Simulation summary

r2SCAN predicts that SrKCs₂F₆ [Fm-3m, #225] has an enthalpy of formation of -2.93 eV atom⁻¹. r2SCAN+rVV10 predicts that Au₃La₃As₄ [I-43d, #220] has a ρ of 9.27 g/cm3, a signed distance to the hull of all other phases (positive above) of 53 meV/atom and an atomisation energy per atom of 4.70 eV atom⁻¹. HSE06 predicts that Li₂NaF₆ [C2/m, #12] has a computed E_gap of 3.40 eV. r2SCAN+rVV10 gives Ba(OH)F·H₂O [Pm, #6] (no spin) a cell volume per atom of 10.0 Å^3/atom. a learned potential (on structures that it relaxed and DFT didn't) gives zinc-blende MgSe [F-43m, #216] (ion: Mg, by: vacancy, directions: 1) an activation energy for Mg vacancy hopping (machine-learned force field) of 0.78 eV. r2SCAN+rVV10 gives IrSCl [P2₁/m, #11] a computed E_gap of 1.14 eV. r2SCAN gives Al₂NiFe [Fm-3m, #225] a cell volume per atom of 11.8 Å^3/atom. r2SCAN gives AuCs₅Se₂ [P4/nmm, #129] a magnetic moment of 0.00 μ_B/atom. r2SCAN gives IrKF₆ [P4₂/m, #84] a computed E_gap of 0.54 eV. r2SCAN gives PdPS [C2/c, #15] an enthalpy of formation of -0.51 eV atom⁻¹. LAK predicts that Li5Zn2P3 [P3m1] has a cell volume per atom of 14.8 Å^3/atom. r2SCAN predicts that Th₃Ge₂ [P4/mbm, #127] has a ρ of 10.50 g/cm3, a signed distance to the hull of all other phases (positive above) of -4 meV/atom, an atomisation energy per atom of 5.87 eV atom⁻¹ and a density of states at the Fermi energy of 0.83 per eV per atom. When it is measured, the density is 10.48 g/cm³ (tetragonal). PBE gives BaNdCr2O6 [P4/mmm] a compression modulus of 178 GPa. r2SCAN+rVV10 predicts that PaCsCl₆ [P-31c, #163] has a ρ of 3.48 g/cm3, a signed distance to the hull of all other phases (positive above) of 41 meV/atom and an atomisation energy per atom of 4.22 eV atom⁻¹. HSE06 predicts that Tl4PbTe3 [I4/mcm] has a computed E_gap of 0.37 eV. When it is measured, the band gap is 0.19 eV (tetragonal, single crystal, ellipsometry / UV-vis diffuse reflectance). r2SCAN+rVV10 gives AcYCl₆ [P-3, #147] a magnetic moment of 0.00 μ_B/atom. r2SCAN+U gives TcCrLiO₄ [Cmc2₁, #36] an enthalpy of formation of -2.12 eV atom⁻¹. r2SCAN predicts that SrB3PO8 [P3] (no spin) has a ρ of 3.37 g/cm3 and an atomisation energy per atom of 6.26 eV atom⁻¹. HSE06 predicts that ScLiCs₂Cl₆ [Fm-3m, #225] has a computed E_gap of 5.38 eV. r2SCAN predicts that NbCrO₄ [I4₁md, #109] has a cell volume per atom of 10.9 Å^3/atom. PBE+U gives Cr2SiO4 [Fddd] a computed minimum vertical gap between the valence and conduction bands of 2.51 eV. LAK predicts that β-BaZn2As2 [I4/mmm] has a computed difference between the direct and fundamental band gaps (LAK) of 0.44 eV. r2SCAN predicts that C14 Cr₂Hf has an enthalpy of formation of 0.10 eV atom⁻¹. r2SCAN gives AlSr₃O₄F [I4/mcm, #140] a cell volume per atom of 14.1 Å^3/atom. r2SCAN predicts that Mn₂CaN₂ [P4₂/nmc, #137] has an enthalpy of formation of -0.76 eV atom⁻¹. r2SCAN predicts that ordered Sr₀.₄Ca₀.₆N₂ [I4/mmm, #139] has a magnetic moment of 0.00 μ_B/atom. r2SCAN gives CrNiCa₃O₆ [R-3c, #167] an enthalpy of formation of -2.58 eV atom⁻¹. r2SCAN predicts that Y2Co3Al [P3121] has a largest site-resolved magnetic moment of 1.71 μ_B, a saturation magnetic polarisation Js of 0.45 T, a magnitude of the spin polarisation of the Fermi-level density of states of 14 % and an energy of the lowest non-ferromagnetic order relative to the ferromagnetic state of 34.4 meV per magnetic atom. r2SCAN+U gives ordered K₀.₅Na₀.₅MoF₃ [I4/mmm, #139] a ρ of 3.39 g/cm3 and a signed distance to the hull of all other phases (positive above) of 411 meV/atom. r2SCAN+rVV10 gives HfMnN₂ [I4₁/amd, #141] an enthalpy of formation of -1.40 eV atom⁻¹. r2SCAN predicts that ZnRu₂Li₃P₃ [P4/nmm, #129] has a magnetic moment of 0.00 μ_B/atom. the RPA on formation and cohesion (on PBEsol's orbitals) gives CsSH [Pnma, #62] a compound formation energy from RPA total energies of -0.95 eV atom⁻¹ and an atomisation energy per atom within the random phase approximation (RPA) of 2.84 eV atom⁻¹. As measured, CsSH (Pm-3m) has a formation enthalpy of -263.2 kJ/mol.